Simulation summary

Crystal; Space group; lab value; Theory; Remark; Result
Ti2VNi2Al5; P4/mbm; -; r2SCAN; -; "Ni–Al nearest-neighbor distance 2.41 Å; Ti–Ni nearest-neighbor distance 2.50 Å; V–Al nearest-neighbor distance 2.70 Å"
C15H12BrN3O; P21; -; r2SCAN+rVV10; -; "hole mass along the b-axis 2.6 m_e; effective hole mass parallel to a 3.4 m_e"
BaRuVO6; P312; -; HSE06; -; computed minimum direct band gap 2.29 eV
V3W3Sn2; R32; -; r2SCAN; -; volume 15.8 Å³ per atom
Tl3Zn2NiF9; P-3m1; -; r2SCAN+U; -; "principal EFG component Vzz at the Zn site -0.02 ×10²¹ V/m²; asymmetry parameter η of the Zn EFG tensor 0.38; Zn quadrupolar coupling magnitude 0.060 MHz; highest zero-field quadrupole resonance frequency of the Zn nuclei 0.018 MHz; principal EFG component Vzz at the Ni site 0.01 ×10²¹ V/m²; asymmetry parameter η of the Ni EFG tensor 0.24"
Cs3KMg2I8; P-3m1; -; r2SCAN+rVV10; -; "⟨q_Bader⟩(Cs) 0.86 e; ⟨q_Bader⟩(K) 0.80 e; ⟨q_Bader⟩(Mg) 1.65 e; ⟨q_Bader⟩(I) -0.84 e"
V2FeNi; P4/mmm; -; r2SCAN; -; "principal EFG component Vzz at the Ni site -0.51 ×10²¹ V/m²; asymmetry parameter η of the Ni EFG tensor 0.00; Ni quadrupolar coupling magnitude 2.00 MHz; highest zero-field quadrupole resonance frequency of the Ni nuclei 1.00 MHz"
Sr2Pd5Ga5; Pmmm; -; r2SCAN; -; "R(450 nm) 49 %; R(550 nm) 56 %; R(633 nm) 64 %; R(650 nm) 65 %"
KNb13O33; C2/m; -; r2SCAN + SOC; -; "spin splitting ΔEVB 0.00 meV; valence-band spin-splitting strength αv 0.00 eV Å; CB spin splitting 0.00 meV; spin-splitting coefficient αCB 0.00 eV Å"
CaAl2; Imma; -; r2SCAN; -; "number of electrons in occupied 3p states per Al atom 2.6; EF-referenced center of mass of the occupied Al 3p partial DOS -2.72 eV"
C8H23Cl2N3V; Cc; -; r2SCAN+rVV10; -; magnetisation μ0M 0.033 T
AlS; C2/m; -; r2SCAN+rVV10 shifted to the HSE06 gap; -; "n(0) 2.41; ε∞ 5.82; optical constant n at 589 nm 2.60; long-wavelength Δn 0.194; birefringence at 589 nm 0.321; direct absorption onset at α = 1 μm⁻¹ 2.44 eV"
CuAuGa2; Imm2; -; r2SCAN; -; volume 16.0 Å³ per atom
Mn2VO4(OH); Pnma; -; r2SCAN+U; -; "electron DOS effective mass 8.1 m_e; effective conduction band density of states (300 K) 5.8e+20 cm⁻³; energy offset of the next same-spin conduction band 0.00 eV; ΔE from CBM to opposite-spin CBM 0.03 eV; hole mass 11 m_e; density-of-states mass md* for holes 8.0 m_e"
Y2Au2Zn3; C2/m; -; r2SCAN; -; "smallest zinc–zinc separation d_min 2.51 Å; Au–Zn nearest-neighbor distance 2.71 Å; Y–Au nearest-neighbor distance 2.98 Å"
Ti3In3Al2; P-62m; -; r2SCAN; -; "principal EFG component Vzz at the Ti site -5.95 ×10²¹ V/m²; asymmetry parameter η of the Ti EFG tensor 0.31; Ti quadrupolar coupling magnitude 35.5 MHz; highest zero-field quadrupole resonance frequency of the Ti nuclei 7.53 MHz; principal EFG component Vzz at the In site -7.93 ×10²¹ V/m²; asymmetry parameter η of the In EFG tensor 0.20"
Ta6NbMo5; Cmmm; -; r2SCAN; -; worst-axis resistivity scaling figure of merit ρ0 × λ 8.69 ×10⁻¹⁶ Ω m²
C16H13NO3S2; P21; -; r2SCAN+rVV10; -; energy offset between the first and second valence bands 0.00 eV
Ba5Al2S8; Cmce; -; r2SCAN+rVV10; -; formation energy from the elements -2.15 eV per atom
Na2HfGeTe4; P2/m; -; r2SCAN+rVV10; -; computed VBM–CBM gap 0.39 eV
C12H13CuN3O8; P-1; -; HSE06; -; computed minimum direct band gap 3.65 eV
Ta2CrSi6; C222; -; r2SCAN; -; worst-axis resistivity scaling figure of merit ρ0 × λ 71.1 ×10⁻¹⁶ Ω m²
In3Ga; P4/mmm; -; r2SCAN; -; "number of electrons in occupied 4p states per Ga atom 1.7; EF-referenced center of mass of the occupied Ga 4p partial DOS -3.77 eV"
AgHfO(PO4); C2/c; -; r2SCAN; -; "modulus of rigidity (G) 35.1 GPa; modulus of elasticity in tension 94.4 GPa; lateral contraction ratio ν 0.35; calculated density 6.29 g/cm3; K 89.7 GPa; universal anisotropy index A^U 6.4"
ErScS3; Pnma; -; r2SCAN shifted to the HSE06 gap; 4f levels left out; "direct absorption onset at α = 1 μm⁻¹ 3.10 eV; computed excess of the optical onset over the energy gap 0.40 eV; direct absorption onset at α = 10 μm⁻¹ 3.33 eV; optical absorption coefficient for vertical transitions at a wavelength of 589 nm 0.00 per μm; ideal solar conversion efficiency of a 0.5 micron thick PV cell without phonon-assisted absorption 3.4 %"
Cu2AuAsS4; I-42m; -; r2SCAN; -; "ε″ (interband, 0.5 eV) 4.2; ε″ (interband, 0.75 eV) 6.6; ε″ (interband, 1 eV) 19; ε″ (interband, 1.25 eV) 14; ε″ (interband, 1.5 eV) 6.1; ε″ (interband, 2 eV) 4.6"
SrCa; P4/mmm; -; r2SCAN; -; Sr–Ca nearest-neighbor distance 4.12 Å
ScMnCu4In2; P4/mmm; -; r2SCAN; -; "L* 75; CIE 1976 a* coordinate 4; CIELAB b* 9; chroma C* 10"
Heusler Ni2FeAl; -; -; r2SCAN; -; volume 11.6 Å³ per atom
LiCoPO4; Pnma; Young's modulus = 137 GPa (polycrystal, 98% dense, nanoindentation); r2SCAN+U; -; "modulus of rigidity (G) 55.1 GPa; modulus of elasticity in tension 140 GPa; lateral contraction ratio ν 0.27; calculated density 3.77 g/cm3; K 103 GPa; universal anisotropy index A^U 0.15"
LaAc(BO3)2; C2/c; -; r2SCAN; -; "energy above the ground-state hull 31 meV atom⁻¹; cohesive energy Ec 7.01 eV per atom; calculated density 5.91 g/cm3; ΔEf with SOC -3.322 eV per atom"
C26H18I2N2Pd; P-1; -; r2SCAN+rVV10; -; "I quadrupolar coupling magnitude 956 MHz; highest zero-field quadrupole resonance frequency of the I nuclei 286 MHz"